We ran HISS on Cd2Fe3Si (#166) and found that its volume per atom is 15 Å³ per atom. When MgCd2Ge3As6 (#5) is calculated with r²SCAN, the volume per atom is 25 Å³ per atom. As measured, RbO3Cl (R3m) has a volume of 17.51 Å³/atom (diffraction). We ran MACE-MPA-0 (machine-learned potential) on RbO3Cl (#160) (remark: doubtful: it relaxed to a cell whose proportions differ from the given one's by over 8%) and found that its volume per atom is 20 Å³ per atom. When LiSc2BiO6 (R3) (at 8 GPa) is calculated with PET-MAD-S 1.6 (machine-learned potential), the volume per atom is 11 Å³ per atom. When ordered Hf0.5Zr0.5GeO4 (#119) (+3% biaxial strain in the (100) plane) is calculated with GGA-PBEsol, the volume per atom is 12 Å³ per atom. In the lab, CaAl2O4 (P21/c) shows a volume of 12.76 Å³/atom (diffraction). We ran GGA-PBEsol on calcium ferrite-type CaAl2O4 and found that its volume per atom is 9 Å³ per atom. When RuRh2Zn (#65) is calculated with HSE, the volume per atom is 13 Å³ per atom. When TaMn (Pm-3m) is calculated with PET-OMat-S (machine-learned potential), the volume per atom is 14 Å³ per atom. When TaVIr6Al4 (#139) (-1.2% uniaxial strain along [001]) is calculated with rMS-RPBEl, the volume per atom is 14 Å³ per atom. When Pb3Cd2SeTe4 (#166) is calculated with SCAN, the volume per atom is 31 Å³ per atom. We ran HSE on ScMgAu2 (#123) and found that its volume per atom is 19 Å³ per atom. When ReAlSi (#107) is calculated with SCAN, the volume per atom is 13 Å³ per atom. We ran r²SCAN on ordered Al0.75In0.25P0.25As0.25Sb0.5 (#8) and found that its volume per atom is 27 Å³ per atom. When Na2LaScSeS3 (#6) is calculated with optB86b-vdW, the volume per atom is 23 Å³ per atom. When Sn4O5 (#87) is calculated with MACE-MPA-0 (machine-learned potential), the volume per atom is 17 Å³ per atom. We ran GGA-PBEsol on Y2CuAu (Fm-3m) and found that its volume per atom is 21 Å³ per atom. Experiment gives Zr2N2S (P-3m1) a volume of 14.43 Å³/atom (diffraction). When Zr2N2S (#139) is calculated with rSCAN, the volume per atom is 21 Å³ per atom. In the lab, unstrained MgO (Fm-3m) shows a volume of 9.35 Å³/atom (300 K, diffraction). We ran r²SCAN on MgO (#225) (+1% uniaxial strain along [001]) and found that its volume per atom is 9 Å³ per atom. We ran GGA-PBEsol on Be3Zn3S5Se (P3m1) and found that its volume per atom is 17 Å³ per atom. When TiNbMoCu (#216) (-1% biaxial strain in the (001) plane) is calculated with r2SCAN+SOC, the volume per atom is 15 Å³ per atom. When TaAl2 (#65) is calculated with DFT-LDA, the volume per atom is 15 Å³ per atom. We ran r2SCAN+SOC on TaMo4 (#87) and found that its volume per atom is 16 Å³ per atom. When CdS (F-43m) at ambient pressure is measured, the volume is 24.81 Å³/atom (diffraction). When CdS (#186) (at 10 GPa) is calculated with PET-OMAD-S (machine-learned potential), the volume per atom is 22 Å³ per atom. When Ge2Si (Imm2) is calculated with GFN1-xTB (tight binding), the volume per atom is 24 Å³ per atom. We ran PET-OMat-S (machine-learned potential) on Sr3SeTe2 (#71) and found that its volume per atom is 36 Å³ per atom. When ordered Sr0.5Ca0.5RuGe (#99) is calculated with vdW-DF3-opt2, the volume per atom is 21 Å³ per atom. When HfScTi2P2 (P4mm) is calculated with GGA-PBEsol, the volume per atom is 16 Å³ per atom. When HfW2N (#65) is calculated with r2SCAN-L, the volume per atom is 15 Å³ per atom. When unstrained KN3 (I4/mcm) is measured, the volume is 16.62 Å³/atom (diffraction). When tetragonal KN3 (I4/mcm) (-2% uniaxial strain along [100]) is calculated with r²SCAN, the volume per atom is 16 Å³ per atom. When GaAl3N3P (#38) is calculated with PET-OMat-S (machine-learned potential), the volume per atom is 13 Å³ per atom. When ordered CaGa2Se3.5S0.5 (#6) is calculated with GGA-PBEsol, the volume per atom is 24 Å³ per atom. When Ca4AsPO (I4mm) is calculated with PET-OMat-S+D3(BJ) (machine-learned potential), the volume per atom is 22 Å³ per atom.